{"formula": "monoclinic Al3B2", "sg": "P2/m", "xc": "r²SCAN", "atomic volume [Å³ per atom]": 12.0}
{"formula": "RuTaO5", "sg": "P21/c", "xc": "r2SCAN+rVV10", "atomic volume [Å³ per atom]": 11.1}
{"formula": "rhombohedral Y6ZrO12", "sg": "R-3", "xc": "r²SCAN", "atomic volume [Å³ per atom]": 13.8}
{"formula": "orthorhombic LiSbO3 (lithium metaantimonate)", "sg": "Pnna", "xc": "r²SCAN", "atomic volume [Å³ per atom]": 10.8, "lab value": "volume = 10.78 Å³/atom (diffraction)"}
{"formula": "orthorhombic CuFeO2 (copper(I) ferrite)", "sg": "Pca21", "xc": "r2SCAN+U", "atomic volume [Å³ per atom]": 14.3, "lab value": "CuFeO2 (R-3m): volume = 11.41 Å³/atom (diffraction)"}
{"formula": "rhombohedral CrWN2", "sg": "R-3m", "xc": "r²SCAN", "atomic volume [Å³ per atom]": 10.5}
{"formula": "orthorhombic Ti2RuIr2SiO12", "sg": "Cmmm", "xc": "r2SCAN+U", "atomic volume [Å³ per atom]": 10.1}
{"formula": "tetragonal ZrMoO5", "sg": "P4/n", "xc": "r2SCAN+rVV10", "atomic volume [Å³ per atom]": 14.4}
{"formula": "rhombohedral ScHfMnCo3", "sg": "R3m", "xc": "r2SCAN+rVV10", "atomic volume [Å³ per atom]": 13.9}
{"formula": "MnReF6", "sg": "R-3", "xc": "r2SCAN+U", "atomic volume [Å³ per atom]": 14.2}
{"formula": "rhombohedral Mg2AlCr3O6(CO3)2", "sg": "R3", "xc": "r²SCAN", "atomic volume [Å³ per atom]": 9.6}
{"formula": "triclinic SiAsS", "sg": "P-1", "xc": "r2SCAN+rVV10", "atomic volume [Å³ per atom]": 23.2}
{"formula": "rhombohedral arsenous iodide", "xc": "r²SCAN", "atomic volume [Å³ per atom]": 42.7, "lab value": "volume = 40.19 Å³/atom (diffraction)"}
{"formula": "monoclinic SnGeS3", "sg": "C2/m", "xc": "rev-vdW-DF2", "atomic volume [Å³ per atom]": 28.1, "lab value": "SnGeS3 (P21/c): volume = 24.47 Å³/atom (diffraction)"}
{"formula": "monoclinic V2OCl4", "sg": "C2/m", "xc": "r2SCAN+U+rVV10", "atomic volume [Å³ per atom]": 20.1}
{"formula": "cubic FeI3 (iron triiodide)", "sg": "Fd-3m", "xc": "r2SCAN+U+rVV10", "atomic volume [Å³ per atom]": 47.2}